Computed values

With r²SCAN+rVV10, we obtain for orthorhombic LaSc₃O₆ (Pcca, no. 54) (treated as non-magnetic) an average volume per atom of 13.2 Å³/atom. Calculations on tetragonal LaCoC (P4₂/mmc, no. 131) with DFT (PBEsol) yield an average volume per atom of 16.7 Å³/atom. Calculations on triclinic Pt₂TeSe₄ (P-1, no. 2) with r²SCAN+rVV10 yield an average volume per atom of 22.8 Å³/atom. Calculations on tetragonal Mn₃Ni₁₄Be₈Si₃ (P4/mmm, no. 123) with DFT (r2SCAN) yield an average volume per atom of 9.8 Å³/atom. With DFT (r2SCAN), we obtain for monoclinic Ba₅SrAuScHf₂Ti₂O₁₈ (Cm, no. 8) an average volume per atom of 14.1 Å³/atom. With r²SCANh, we obtain for monoclinic HgAs₂S₄ (C2, no. 5) an average volume per atom of 26.3 Å³/atom. With r²SCAN+U, we obtain for tetragonal SrCa₃Cr₄O₈ (P4/mmm, no. 123) an average volume per atom of 12.5 Å³/atom. Calculations on monoclinic potassium yttrium pyrophosphate (P2₁/c, no. 14) with r²SCAN+rVV10 yield an average volume per atom of 15.2 Å³/atom. With DFT (r2SCAN), we obtain for orthorhombic TiInC (Cmcm, no. 63) an average volume per atom of 15.4 Å³/atom. Calculations on rhombohedral Y₂MgCo₅Ni₄ (R3m, no. 160) with DFT (PBEsol) yield an average volume per atom of 13.4 Å³/atom. Calculations on orthorhombic Sr₃WTe₅ (Pmmm, no. 47) with DFT (r2SCAN) yield an average volume per atom of 33.9 Å³/atom. Calculations on monoclinic Y₂ZrGeSe₆ (P2₁/c, no. 14) with HSE06+D3 yield an average volume per atom of 22.9 Å³/atom. Calculations on rhombohedral CuTaO₃ (R-3c, no. 167) with DFT (r2SCAN) yield an average volume per atom of 11.0 Å³/atom. With r²SCAN+rVV10, we obtain for Cu2O(NO3)F (Fdd2) an average volume per atom of 10.9 Å³/atom. Calculations on trigonal MgAuInSe₂ (P3m1, no. 156) with r²SCAN+rVV10 yield an average volume per atom of 28.7 Å³/atom. With DFT (r2SCAN), we obtain for Bi2Fe2O7 (Ima2) an average volume per atom of 12.3 Å³/atom. Calculations on InTiO3 (P-31m) with r²SCAN+U yield an average volume per atom of 15.6 Å³/atom. Calculations on trigonal AlSnTaO₆ (P321, no. 150) with r²SCAN+rVV10 yield an average volume per atom of 10.7 Å³/atom. With DFT (r2SCAN), we obtain for monoclinic Au₄ZrO₄ (C2/c, no. 15) an average volume per atom of 15.9 Å³/atom. With DFT (r2SCAN), we obtain for SrLa2CuO5 (Pnma) an average volume per atom of 15.7 Å³/atom. Calculations on orthorhombic Sr₃NiO₄ (Pmmm, no. 47) with r²SCAN+U yield an average volume per atom of 14.9 Å³/atom. When Mn3O4 (I41/amd) is measured, the volume is 11.22 Å³/atom (diffraction). Calculations on hausmannite (manganese(II,III) oxide) with r²SCAN+U yield an average volume per atom of 11.3 Å³/atom. With r²SCAN+rVV10, we obtain for tetragonal HgGeBi₂ (I-42d, no. 122) an average volume per atom of 34.4 Å³/atom. Calculations on IrTa2O7 (C2/c) with r²SCAN+rVV10 yield an average volume per atom of 11.4 Å³/atom. With DFT (r2SCAN), we obtain for triclinic ZrNbMoN₅ (P-1, no. 2) an average volume per atom of 13.3 Å³/atom. Calculations on Lu3CuO6 (Ibca) with r²SCAN+U yield an average volume per atom of 12.8 Å³/atom. Calculations on orthorhombic Sr₄NiO₅ (Pmmm, no. 47) with r²SCAN+U yield an average volume per atom of 15.4 Å³/atom. As measured, Pd3B (Pnma) has a volume of 12.49 Å³/atom (diffraction). With DFT (r2SCAN), we obtain for Pd3B (Pnma) an average volume per atom of 12.7 Å³/atom. Calculations on triclinic MgSc₂WTe₆ (P-1, no. 2) with DFT (r2SCAN) yield an average volume per atom of 28.6 Å³/atom. With DFT (r2SCAN), we obtain for CaPd3 (P63/mmc) an average volume per atom of 17.3 Å³/atom. With DFT (r2SCAN), we obtain for monoclinic TbRuO₄ (P2₁/c, no. 14) an average volume per atom of 12.0 Å³/atom. With DFT (r2SCAN), we obtain for La3Ru7 (P-6) an average volume per atom of 20.4 Å³/atom.